Calculated properties

Within r2SCAN+U, CsFeO2 (space group C2/c, No. 15) is found to have a crystallographic density D_x of 4.33 g/cm³ and an energy relative to the most stable decomposition products of 130 meV/atom.
Tl2PbBr6 (space group Fm-3m, No. 225) was studied in HSEsol, where its atomic volume equals 32 A^3/atom.
Within r2SCAN+rVV10, RbFe2Cl2F5 (space group I4/mmm, No. 139) is found to have a shear modulus G of 22 GPa and an E-modulus of 54 GPa.
LiCaC2N (space group R3m) was studied in r2SCAN+rVV10, where its formation enthalpy equals -0.5 eV/atom.
Within r2SCAN, KLaTcO4 (space group Cmcm, No. 63) is found to have a magnetization M of 0.0 μ_B/atom.
strontium hexafluorozirconate (space group P4_2/m, No. 84) was studied in r2SCAN, where its computed energy gap equals 7.4 eV.
Within HSE06, caesium tetrafluoroaluminate (space group P4/mmm, No. 123) is found to have a computed smallest direct band-gap energy E_g,dir of 9.89 eV.
YCo4Cu (space group Cmmm, No. 65) was studied in r2SCAN, where its maximum magnetic moment on an individual atom equals 1.83 Bohr magnetons, its spontaneous magnetization equals 0.84 T, its absolute DOS spin polarization at E_F equals 55 % and its magnetic energy difference ΔE = E_other − E_FM (lowest-energy other order) equals 4.2 meV per magnetic atom.
PrSbTe (space group Pnma) was studied in PBE, where its formation enthalpy equals -1.2 eV/atom.
URuB (space group Pnma, No. 62) was studied in r2SCAN, where its crystallographic density D_x equals 13.83 g/cm³, its energy relative to the most stable decomposition products equals 198 meV/atom, its energy of cohesion equals 6.28 eV/atom and its D(E_F) equals 0.90 per eV per atom.
Within r2SCAN+U, Cs2RbCeI6 (space group I4/m, No. 87) (remark: the magnetic order is undecided) is found to have a maximum magnetic moment on an individual atom of 1.03 Bohr magnetons, a spontaneous magnetization of 0.02 T and a magnetic energy difference ΔE = E_other − E_FM (lowest-energy other order) of 0.0 meV per magnetic atom.
Sr3Ir2O9 (space group R-3m, No. 166) was studied in r2SCAN, where its formation enthalpy equals -1.9 eV/atom.
Ag3Pd2Mo2Cl13 (space group P-1) was studied in r2SCAN+U+rVV10, where its magnetization M equals 0.0 μ_B/atom.
Within PBEsol, tolbachite (copper dichloride) is found to have an energy width W of the d bands nearest the Fermi level of 0.80 eV, a maximum hopping amplitude t_max of the frontier d bands of 0.117 eV, a dimensionality of the strong-hopping network of 2 and an energy spread of the frontier d-orbital levels of 0.00 eV.
Cs2MgI4 (space group Ama2) was studied in r2SCAN+rVV10, where its atomic volume equals 49 A^3/atom.
Within r2SCAN, Ca2Pt2Zn (space group Immm) is found to have a crystallographic density D_x of 8.53 g/cm³, an energy relative to the most stable decomposition products of -29 meV/atom, an energy of cohesion of 4.35 eV/atom and a D(E_F) of 0.40 per eV per atom.
Pt3Bi4Te2 (space group P31m, No. 157) was studied in rev-vdW-DF2, where its magnetization M equals 0.0 μ_B/atom.
Within r2SCAN, LaNi3CuZn (space group P-6m2, No. 187) is found to have a bulk modulus B of 129 GPa.
Within r2SCAN+U, Zn2CrO4 (space group Fd-3m, No. 227) is found to have a maximum magnetic moment on an individual atom of 1.56 Bohr magnetons, a spontaneous magnetization of 0.00 T and a magnetic energy difference ΔE = E_other − E_FM (lowest-energy other order) of -2 meV per magnetic atom.
manganese(II) hexacyanoosmate(II) (space group P-31m, No. 162) was studied in r2SCAN, where its atomic volume equals 14 A^3/atom.
AgCrSe2 (space group P63mc) was studied in r2SCAN, where its magnetization M equals 0.0 μ_B/atom. Experiment gives AgCrSe2 (hexagonal delafossite-type, polar R3m) a saturation moment per atom of 0.7 μB (single crystal, in a saturating field, pulsed-field magnetization).
Ce2PtSi3 (space group P6/mmm, No. 191) was studied in r2SCAN (remark: the magnetic order is undecided), where its maximum magnetic moment on an individual atom equals 0.94 Bohr magnetons, its spontaneous magnetization equals 0.18 T, its absolute DOS spin polarization at E_F equals 34 % and its magnetic energy difference ΔE = E_other − E_FM (lowest-energy other order) equals 4 meV per magnetic atom.
Within PBE, cadmium(II) telluride (space group P-3m1, No. 164) is found to have a magnetization M of 0.0 μ_B/atom.
K3NiMn2O6 (space group C2/m) was studied in r2SCAN+U+rVV10, where its crystallographic density D_x equals 4.26 g/cm³.
Zn2Cr3O8 (space group R-3m, No. 166) (double counting: following, kelvin: 600) was studied in PBEsol+DMFT at 600 K, where its magnetic-ion contribution to the states at the poorer edge of that gap equals 67 %.
NiPtS2 (space group P4_2/m, No. 84) was studied in HSE06, where its computed smallest direct band-gap energy E_g,dir equals 1.07 eV.
Within r2SCAN, SrRuO3 (space group I4/mmm) is found to have a maximum magnetic moment on an individual atom of 1.12 Bohr magnetons, a spontaneous magnetization of 0.38 T, an absolute DOS spin polarization at E_F of 100 % and a magnetic energy difference ΔE = E_other − E_FM (lowest-energy other order) of 81 meV per magnetic atom. Measurements on SrRuO3 (Pnma) find an ordered moment of 1.4 μB (for Ru, neutron powder diffraction) and a saturation magnetisation of 0.2 T.
Within r2SCAN+rVV10, Rb2MnCl6 (space group Fm-3m, No. 225) is found to have a maximum magnetic moment on an individual atom of 2.91 Bohr magnetons, a spontaneous magnetization of 0.00 T and a magnetic energy difference ΔE = E_other − E_FM (lowest-energy other order) of -4 meV per magnetic atom.
Within G₀W₀@r2SCAN, Na3PSe2S2 (space group P2_12_12, No. 18) is found to have a computed minimum direct gap minus fundamental gap from G0W0, excluding exciton binding of 0.00 eV.
Within r2SCAN+U, Ca4MnO5 (space group Cm) is found to have a crystallographic density D_x of 3.55 g/cm³ and an energy relative to the most stable decomposition products of 54 meV/atom.
Within r2SCAN, Ti9Ge (space group Cmcm, No. 63) is found to have a magnetization M of 0.0 μ_B/atom.
Within r2SCAN, CsCl-type LuHg is found to have a magnetization M of 0.0 μ_B/atom.